Computed values

## monoclinic BaSr2Mg2As4 (space group #12)
r2SCANh results
V/N: 27.7 A^3/atom

## tetragonal MgZr2Al (space group #123)
PBEsol results
V/N: 20.3 A^3/atom

## trigonal Ge3Si (space group #156), under biaxial strain of +1% in the (0001) plane
Tersoff (force field) results
V/N: 22.3 A^3/atom

## rhombohedral La2GaCoO6 (space group #148)
r²SCAN results
V/N: 11.3 A^3/atom

## monoclinic InGaP2O8 (space group #5)
r²SCAN results
V/N: 14.6 A^3/atom

## triclinic CuHg2GaTeS3 (space group #1)
LDA results
V/N: 23.0 A^3/atom

## Ra2ZrSnO6 (space group Fm-3m)
MS0 results
V/N: 14.9 A^3/atom

## Y2ScInN4 (space group P4mm)
SCAN results
V/N: 13.4 A^3/atom

## tetragonal Cu2FeI4 (space group #121)
PBEsol results
V/N: 29.5 A^3/atom

## tetragonal Ru2AlGe (space group #123)
r²SCAN results
V/N: 13.3 A^3/atom

## orthorhombic Mg4ZnS2Se3 (space group #44), under biaxial strain of -0.75% in the (001) plane
PBEsol results
V/N: 23.8 A^3/atom

## monoclinic PtTe5 (space group #10)
rMS-RPBEl results
V/N: 29.5 A^3/atom

## rhombohedral Mg5S3SeTe (space group #160)
r2SCAN+D3(BJ)-ATM results
V/N: 25.1 A^3/atom

## BaSrMg4Au2Ag2 (space group Amm2)
r2SCAN+SOC results
V/N: 24.9 A^3/atom

## monoclinic RbTlSb2S4 (space group #5)
r²SCAN results
V/N: 31.0 A^3/atom

## tetragonal thorium nitride bromide (space group #129), under biaxial strain of -1% in the (001) plane
r²SCAN results
V/N: 22.8 A^3/atom

## PtTe (space group R-3m)
rVV10 results
V/N: 24.4 A^3/atom
measured: volume 22.65 Å³/atom (diffraction)

## tetragonal La2CuAl7 (space group #99)
r2SCAN+rVV10 results
V/N: 20.2 A^3/atom

## rhombohedral Ba2LaNbO6 (space group #148), under biaxial strain of +0.8% in the (0001) plane
MACE-MPA-0 (machine-learned potential) results
V/N: 16.8 A^3/atom
measured: unstrained Ba2LaNbO6 (C2/m): volume 16.10 Å³/atom (diffraction)

## K2NiF4-type caesium tetrachlorocadmate
r²SCAN results
V/N: 33.9 A^3/atom
measured: volume 33.36 Å³/atom (diffraction)

## rhombohedral ZnInAsSe (space group #160), under biaxial strain of -1% in the (0001) plane
PBEsol+D3 results
V/N: 25.0 A^3/atom

## monoclinic Be2Zn2TeSe3 (space group #6), under biaxial strain of +2% in the (100) plane
HSE06 results
V/N: 21.9 A^3/atom

## tetragonal CaZnPtGe2 (space group #119)
optB86b-vdW results
V/N: 18.7 A^3/atom

## monoclinic SnGe (space group #12)
HSEsol results
V/N: 27.9 A^3/atom

## tetragonal Sr2BaCd (space group #99)
MS1 results
V/N: 47.6 A^3/atom

## hexagonal SrAgSb (space group #194)
r²SCAN results
V/N: 28.6 A^3/atom
measured: volume 27.93 Å³/atom (diffraction)

## tetragonal Zr2InAl (space group #119)
rev-vdW-DF2 results
V/N: 21.2 A^3/atom

## AuC2N3 (space group Cmcm), -1.2% biaxial strain in the (001) plane
rVV10 results
V/N: 13.9 A^3/atom

## tetragonal Lu2RuAgC (space group #123)
vdW-DF2 results
V/N: 19.5 A^3/atom

## orthorhombic KTiF5 (space group #71)
SevenNet-0 (machine-learned potential) results
V/N: 18.6 A^3/atom

## Rh5PtAu2Zn4 (space group I4/mmm)
r2SCAN+SOC results
V/N: 14.2 A^3/atom

## tetragonal tungstic oxide (space group #113), under biaxial strain of -2.25% in the (100) plane
HISS results
V/N: 13.4 A^3/atom
measured: unstrained WO3 (P21/c): volume 13.22 Å³/atom (diffraction)